Calculated properties

[SCAN+rVV10] hexagonal Sn₃CuCo [P6₃mc, hexagonal] (remark: doubtful: it includes the strain energy of another functional's geometry): formation energy = 0.00 eV per atom
[LAK] monoclinic Ta₂VScO₈ [P2, monoclinic], (001)-plane biaxial strain: +3%: maximum spin magnetic moment on a single atom = 1.848 μB
[GGA-PBEsol] orthorhombic W₃Zr₂Nb₃ [Immm, orthorhombic], sheared by +3.6% between the [100] and [001] axes: density of states within about 0.2 eV of the Fermi energy = 1.062 states/eV per atom, strain energy per atom = 3.582 meV per atom, shear stress τ = 1.870 GPa
[GGA-PBEsol] orthorhombic FeMnGe [Pmmn, orthorhombic]: density of states within about 0.2 eV of the Fermi energy = 0.599 states/eV per atom, spin polarization near EF = -43.69 %, maximum spin magnetic moment on a single atom = 2.718 μB, MAE (positive for easy axis) = -0.053 meV per atom, MAE per unit volume (positive for easy-axis anisotropy) = -0.672 MJ/m³, element-resolved orbital moment for the most magnetic element = 0.028 μB
[SevenNet-l3i5 (machine-learned potential)] Nb4VRu5 [P4/mmm] (remark: without LO-TO splitting): highest Γ-point phonon frequency = 233 cm-1
[vdW-DF] orthorhombic BiTi₂Sb₃ [Fmm2, orthorhombic], (001)-plane biaxial strain: +1%: volume = 24.8 Å³ per atom
[PBEsol+SOC] pyrite-type MgSe2 [Pa-3]: calculated direct gap Eg,dir = 1.717 eV
[r2SCAN meta-GGA] cubic PbAu₂ [Fm3̄m, cubic] (remark: doubtful): formation energy = 0.19 eV per atom [experiment: PbAu2 (MgCu2 type (C15), Fd-3m): formation enthalpy = -1.2 kJ/mol (298 K)]
[rev-vdW-DF2] trigonal Cd₂TeCl₂ [P3̄m1, trigonal]: formation energy = -0.78 eV per atom
[GGA-PBEsol] trigonal Al₂In₄N₃As₃ [P3m1, trigonal], at 1.5 gigapascals: calculated band gap = 0.00 eV
[HSE06 hybrid DFT] rhombohedral Zn₂CdBa [R3m, rhombohedral]: formation energy = -0.18 eV per atom
[MACE-MPA-0 (machine-learned potential)] trigonal CoRh₅ [P3̄m1, trigonal], (0001)-plane biaxial strain: +1%: volume = 14.0 Å³ per atom
[MACE-MPA-0 (machine-learned potential)] triclinic MoV₂O₈ [P1, triclinic], P1 ordering (remark: doubtful: a label or description may not fit the structure that was computed): energy relative to the Cmm2 ordering = 3.912 meV per atom
[PET-OMat-S (machine-learned potential)] In5Ga2PSb6 [R3m]: Hill shear modulus = 20.04 GPa, isotropic Young's modulus in the Voigt–Reuss–Hill (VRH) scheme = 51.46 GPa, elastic tensor component C11 = 69.61 GPa, elastic tensor component C12 = 27.07 GPa, elastic tensor component C13 = 20.88 GPa, elastic tensor component C33 = 81.06 GPa
[GGA-PBEsol] orthorhombic GaPt₂Ca₂ [Immm, orthorhombic]: lowest optical phonon frequency at Γ (imaginary shown as negative) = 89.86 cm-1
[GGA-PBEsol] K2GeBr6 [I4/m]: lowest optical phonon frequency at Γ (imaginary shown as negative) = 26.93 cm-1
[r2SCAN+SOC] orthorhombic WB: volume = 10.3 Å³ per atom [experiment: WB (I41/amd): volume = 10.27 Å³/atom (diffraction)]
[GGA-PBEsol] trigonal LuLaO₃ [P3m1, trigonal]: Debye temperature from elastic constants = 271.3 K
[r2SCAN meta-GGA] orthorhombic InSbO₄ [Cmmm, orthorhombic]: mass density = 6.741 g/cm^3, ⟨dNN⟩ = 2.004 Å, a-axis length = 6.667 Å, b-axis length = 6.969 Å, c = 3.188 Å, average distance from the In site to its 6 nearest neighbors = 2.147 Å [experiment: InSbO4 (tetragonal, P42/mnm): density = 6.89 g/cm³ (calculated from lattice parameters)]
[r2SCAN0] tetragonal BeMnSe₂ [P4̄m2, tetragonal], uud state: maximum spin magnetic moment on a single atom = 4.490 μB, ΔE vs. the calculation with initially parallel spins = -56.47 meV per Mn atom
[revTPSS] tetragonal Pd₃CuSr₂P₄ [P4̄m2, tetragonal], (001)-plane biaxial strain: -1.5% (remark: doubtful): density of states within about 0.2 eV of the Fermi energy = 0.329 states/eV per atom
[r2SCAN meta-GGA] triclinic SnCaCs₂O₄ [P1, triclinic]: energy relative to the P2/m ordering = -0.319 meV per atom
[PET-OMat-S (machine-learned potential)] CrTi5HfN7 [R3m]: volume = 9.8 Å³ per atom
[r2SCAN meta-GGA] rhombohedral CdRb₄As₂ [R3̄m, rhombohedral]: formation energy = -0.54 eV per atom